{"compound": "FrSr2F5", "space_group": "I4/mmm", "method": "DFT (PBEsol)", "volume [Å³ per atom]": 20.2}
{"compound": "Cs3SeO4H", "space_group": "P-43m", "method": "PBEsol+D3", "volume [Å³ per atom]": 24.0}
{"compound": "BaAg2As2", "space_group": "P4/mmm", "method": "rSCAN", "volume [Å³ per atom]": 24.0, "experiment": "BaAg2As2 (I4/mmm): volume = 23.02 Å³/atom (295 K, diffraction)"}
{"compound": "PtBr2", "space_group": "P2_1/c", "method": "DFT (PBEsol)", "volume [Å³ per atom]": 27.4}
{"compound": "TiTa5", "space_group": "P2/m", "method": "r2SCAN meta-GGA", "volume [Å³ per atom]": 17.9}
{"compound": "Lu2O2Se", "space_group": "P-3m1", "method": "MACE-MPA-0 (machine-learned potential)", "volume [Å³ per atom]": 16.2}
{"compound": "Fe", "space_group": "Fm-3m", "method": "r2SCAN meta-GGA", "remark": "doubtful", "volume [Å³ per atom]": 9.9, "experiment": "volume = 11.58 Å³/atom (diffraction)"}
{"compound": "Mg2HgZnS4", "space_group": "R3m", "method": "r²SCAN+D3(BJ)", "volume [Å³ per atom]": 22.3}
{"compound": "AlB2N3", "space_group": "Imm2", "system": "uniaxial [010] strain of -0.5%", "method": "LAK", "volume [Å³ per atom]": 7.3}
{"compound": "Co3RuGeSi3", "space_group": "R3", "method": "r2SCAN meta-GGA", "volume [Å³ per atom]": 11.6}
{"compound": "RhClIBr", "space_group": "C2", "method": "r²SCAN+D3(BJ)", "volume [Å³ per atom]": 27.5}
{"compound": "SiSn", "space_group": "Imm2", "system": "under 1 GPa", "method": "DFT (PBEsol)", "volume [Å³ per atom]": 27.8}
{"compound": "BaAu2", "space_group": "P6/mmm", "method": "optB88-vdW", "volume [Å³ per atom]": 28.4, "experiment": "volume = 27.44 Å³/atom (diffraction)"}
{"compound": "MgZnSe2", "space_group": "R3m", "system": "under 6 GPa", "method": "PET-OMat-S (machine-learned potential)", "volume [Å³ per atom]": 22.9}
{"compound": "In2Te", "space_group": "C2/m", "method": "DFT-LDA", "remark": "doubtful", "volume [Å³ per atom]": 28.4}
{"compound": "Rb2ZrClI3Br2", "space_group": "Cm", "system": "uniaxial [001] strain of +3%", "method": "HSE06 hybrid DFT", "volume [Å³ per atom]": 41.4}